Crystal	Space group	Case	Functional	Result	expt.
1H-CaAlSi	-	biaxially strained by +1.5% in the (0001) plane	MACE-MPA-0 (machine-learned potential)	volume 23 Å^3/atom	-
LiGaS₂	P3̄m1, trigonal	biaxially strained by -3% in the (0001) plane	DFT-PBEsol	out-of-plane strain normal to (0001) 1.258 %	-
TaSiAs	P4/nmm, tetragonal	-	DFT-PBEsol	volume 16 Å^3/atom	volume 16.03 Å³/atom (diffraction)
LaLuSc₂O₆	P3̄m1, trigonal	biaxially strained by +1% in the (0001) plane	LAK	directionally averaged hole effective mass (harmonic mean) 2.122 m0	-